Simulation summary

Formula, Symmetry, System, Theory, Result, lab value
zinc-blende InAs, F-43m, -, r²SCAN, mean atomic volume 28 Å3/atom, volume 27.79 Å³/atom (diffraction)
HgTe, -, "(110) thin film, ca. 12 Å thick, outermost tellurium exchanged for sulfur", GGA-PBEsol, electron affinity (EA) 5.1 eV, -